How well do first-principles methods describe (SeCl3)(AsF6) (P21/c)?

Volume
- calculated, r²SCAN+rVV10: 18.09 Å³/atom
- lab: 19.31 Å³/atom (diffraction)